DFT results

LDA run on α-quartz GeO2 (P3_221, #154) finished: volume = 12.8 Å³/atom; vs experiment: volume = 13.53 Å³/atom (diffraction)
PBE run on HgNSbTi (P3m1, #156), at 8 GPa finished: volume = 20.7 Å³/atom
PBEsol run on AsBInP (Pmm2, #25) finished: volume = 18.7 Å³/atom
PET-MAD-S 1.6+D3(BJ) (machine-learned potential) run on Al2B4N5Sb (Amm2, #38) finished: volume = 13.3 Å³/atom
PBEsol run on CuGa2Zr (P4/nmm, #129) finished: volume = 16.1 Å³/atom
r2SCAN run on KLaO6Sn2 (P4/mmm, #123), +3% isotropic strain within the (001) plane finished: volume = 14.0 Å³/atom
PBE+D3(BJ) run on MoS7SeW3 (P3m1, #156) finished: volume = 17.7 Å³/atom
PBEsol run on TiW2NbO8 (Pmmm), +3% uniaxial strain along [010] finished: volume = 11.2 Å³/atom
SevenNet-0 (machine-learned potential) run on Ba2InNbO6 (P4/mmm, #123), at 6 GPa finished: volume = 14.4 Å³/atom
MACE-MPA-0 (machine-learned potential) run on B2NbTa (R-3m, #166) finished: volume = 12.2 Å³/atom
PET-MAD-S 1.6 (machine-learned potential) run on Ge4HfNb (F222, #22), -3% isotropic strain within the (001) plane finished: volume = 16.0 Å³/atom
PBEsol run on Ge3N16Si6Sn3 (P1, #1) finished: volume = 12.3 Å³/atom
r2SCAN run on KLaO6TiZr (I-4, #82) finished: volume = 12.9 Å³/atom
MACE-MPA-0 (machine-learned potential) run on spinel Cr2O4Zn, +1.2% isotropic strain within the (001) plane (remark: not the ground state) finished: volume = 11.0 Å³/atom; vs experiment: unstrained Cr2O4Zn (Fd-3m): volume = 10.32 Å³/atom (298 K, diffraction)
PBE run on Cd3Pr (R-3m) finished: volume = 25.0 Å³/atom
PBEsol run on Cd4SSeTe2 (P3m1), +2% uniaxial strain along [0001] finished: volume = 30.4 Å³/atom
PET-OMat-S (machine-learned potential) run on O8Ti3V (C222, #21) finished: volume = 11.7 Å³/atom
PBEsol run on La5O9Sc (P3m1, #156) finished: volume = 15.4 Å³/atom
PBEsol run on MnPd2 (Pnma, #62), -1% isotropic strain within the (001) plane finished: volume = 14.0 Å³/atom
PET-OMat-S (machine-learned potential) run on AgMn2NiSb2 (R3m, #160) finished: volume = 19.8 Å³/atom
PBEsol run on AlAs2TlZr (P-4m2, #115) finished: volume = 26.2 Å³/atom
PBEsol run on GePd2Si (P2_1/m, #11), +1.5% isotropic strain within the (010) plane finished: volume = 15.3 Å³/atom
GFN1-xTB (tight binding) run on bcc Ru finished: volume = 15.2 Å³/atom; vs experiment: Ru (P63/mmc): volume = 13.55 Å³/atom (diffraction)
PBE run on CN2Ta3 (Imm2, #44), Imm2 configuration, 50% heteroatomic pairs finished: volume = 11.0 Å³/atom
PBE run on Ba2Si (Pnma, #62) finished: volume = 39.1 Å³/atom
SevenNet-l3i5 (machine-learned potential) run on Ba2GaO6Sb (P4/mmm, #123) finished: volume = 13.9 Å³/atom
MACE-MPA-0 (machine-learned potential) run on BaMnO6SnSr (P3m1, #156) finished: volume = 15.1 Å³/atom
PET-OMAD-S+D3(BJ) (machine-learned potential) run on GeN8Si2Sn3 (Pm, #6), +1% isotropic strain within the (001) plane finished: volume = 13.2 Å³/atom
PBE+U run on monoclinic NiO4W finished: volume = 11.2 Å³/atom; vs experiment: volume = 10.65 Å³/atom (diffraction)
PBEsol run on PdSe (P6_3/mmc, #194) finished: volume = 17.8 Å³/atom; vs experiment: PdSe (P42/mbc): volume = 19.50 Å³/atom (153 K, diffraction)
PBEsol run on AlGa5N6 (Cm, #8) finished: volume = 11.2 Å³/atom
EAM (force field) run on CsCl-type CuZr, -1% uniaxial deformation along [110] finished: volume = 16.7 Å³/atom